First-principles data

Task: estimate the r2SCAN+U result for Li₂MnSi₂O₆ (space group Fdd2, no. 43).
Answer: fraction of the positive contribution to thermal expansion canceled by modes with negative Grüneisen parameters at 300 K (r2SCAN+U) 6 % and average linear thermal expansion coefficient at 300 K from r2SCAN+U in the full quasi-harmonic approximation 8.2 ppm/°C

Q: What does r2SCAN give for NiGa₁₂O₁₉ (space group R3̄, no. 148)?
A: The G is 83 GPa and the Young's modulus of elasticity is 218 GPa.

Task: estimate the r2SCAN result for the (113) surface of TaAlSi (space group Fdd2).
Answer: γ_surf 2.16 J m-2

Q: What does Boltzmann equation in r2SCAN+rVV10 give for CdBe₄Te₅ (space group I4̄m2, no. 119) (temperature: 300)?
A: The mean relative phonon linewidth at 300 K (dispersion-corrected r2SCAN) is 0.7 % and the proportion of κL due to wave-like phonon tunnelling at 300 K (Boltzmann equation, r2SCAN) is 0.78 %.

Q: What does r2SCAN give for beryllium arsenide (space group P4̄m2, no. 115)?
A: The ΔHf is -0.16 eV/atom.

Task: estimate the PBEsol result for LiAuGe (space group P6₃/mmc, no. 194).
Answer: density ρ 9.40 g/cm³, energy relative to competing phases -14 meV atom⁻¹ and electronic DOS g(EF) 0.27 per eV per atom

Task: estimate the HSE06 result for InB₃O₆ (space group R3̄, no. 148).
Answer: computed bandgap energy 5.70 eV

Task: estimate the Boltzmann equation in r2SCAN+U result for CuPdO2 (space group Pmna) (temperature: 300).
Answer: average frequency-normalised phonon broadening at 300 K from r2SCAN+U Boltzmann transport calculations 0.53 % and relative contribution of phonon coherences to the lattice thermal conductivity at 300 K (BTE, r2SCAN+U) 0.21 %

Task: estimate the r2SCAN result for lithium bismuthate (space group R3̄, no. 148).
Answer: static k value 13.4

Task: estimate the r2SCAN+D4 result for GaGeSe (space group P63mc).
Answer: net magnetic moment μ 0.00 μB per atom

Q: What does r2SCAN give for ZnSnO₂F₂ (space group Pmma, no. 51)?
A: The net magnetic moment μ is 0.00 μB per atom.

Task: estimate the DD-r2SCANH with spin-orbit coupling result for Ba₁₆GeO₁₇ (space group P2₁/m, no. 11).
Answer: Eg^dir − Eg (DD-r2SCANH) 0.00 eV

Task: estimate the r2SCAN+rVV10 result for the Zn₃AsI₃(010) surface (space group Pmm2, no. 25).
Answer: IP 6.47 eV

Q: What does PBEsol give for the TiNbB₄(0001) surface (space group P6/mmm, no. 191)?
A: The γ_surf is 3.78 J m-2.

Task: estimate the r2SCAN result for the Li₃AuZnGaAs₃(011) surface (space group C222₁, no. 20).
Answer: IP 4.00 eV

Task: estimate the r2SCAN result for MgRu2Ir3 (space group P-62m).
Answer: net magnetic moment μ 0.00 μB per atom

Q: What does r2SCAN+rVV10 give for the Sc₂BiTe(011) surface (space group Pbcm, no. 57)?
A: The work function Φ is 3.60 eV.

Q: What does HSE06+D3 give for YInO3 (space group R-3)?
A: The computed bandgap energy is 4.79 eV.
When YInO3 (P63cm) is measured, the band gap is 3.8 eV (powder, diffuse reflectance edge).

Q: What does HSE06 give for KBeN (space group I4/mmm, no. 139)?
A: The computed Eg^dir is 2.07 eV.

Q: What does r2SCAN give for the (120) surface of Ca5YPbCBiO (space group Pmmm)?
A: The γ_surf is 0.93 J m-2.

Q: What does r2SCAN give for the (100) surface of Y2Zr3Rh2 (space group C2/c)?
A: The γ_surf is 1.18 J m-2.

Q: What does Boltzmann transport at a constant relaxation time (r2SCAN's bands fitted to HSE06's, with spin-orbit coupling) give for OsTe2 (space group Pa-3) (temperature: 600, bands: hse06)?
A: The undoped Seebeck coefficient at 600 K is -199 uV/K.

Task: estimate the r2SCAN+rVV10 result for the Li₂In₄AlAs₃Se₄(170) surface (space group Cmc2₁, no. 36).
Answer: γ_surf 0.56 J m-2

Q: What does r2SCAN give for LuTa₂N₂ (space group P3̄m1, no. 164)?
A: The V/N is 13.1 Å³ per atom.

Task: estimate the r2SCAN+D4 result for TaSi₂P₄ (space group P3̄m1, no. 164).
Answer: ΔHf -0.35 eV/atom

Task: estimate the r2SCAN result for the FeCoSi₄(011̄2) surface (space group R3̄m, no. 166).
Answer: work function Φ 5.12 eV

Q: What does r2SCAN give for Zn2ZrMo4N8 (space group P2/c)?
A: The V/N is 10.5 Å³ per atom.

Q: What does r2SCAN give for alpha-Al2S3 (space group P61)?
A: The V/N is 21.9 Å³ per atom.

Task: estimate the r2SCAN result for manganese(II) fluoride (space group Pa3̄, no. 205).
Answer: G 38 GPa and Young's modulus of elasticity 103 GPa
In experiments on MnF2 (P42/mnm), the shear modulus is 30 GPa (single crystal, Voigt-Reuss-Hill average of measured single-crystal constants).

Q: What does r2SCAN give for ScHfInN (space group P6̄m2, no. 187)?
A: The line resistivity at 8 nm linewidth and 300 K (square cross-section, r2SCAN) is 17.3 uOhm cm.

Task: estimate the DD-RSH-CAM result for lithium scandate (space group I4₁/amd, no. 141).
Answer: computed bandgap energy 7.46 eV

Q: What does anisotropic Eliashberg theory in r2SCAN give for VMo (space group Fd-3m) (spin-orbit: if heavy)?
A: The anisotropic Migdal–Eliashberg critical temperature Tc (r²SCAN, SOC-corrected where applicable) is 0.2 K.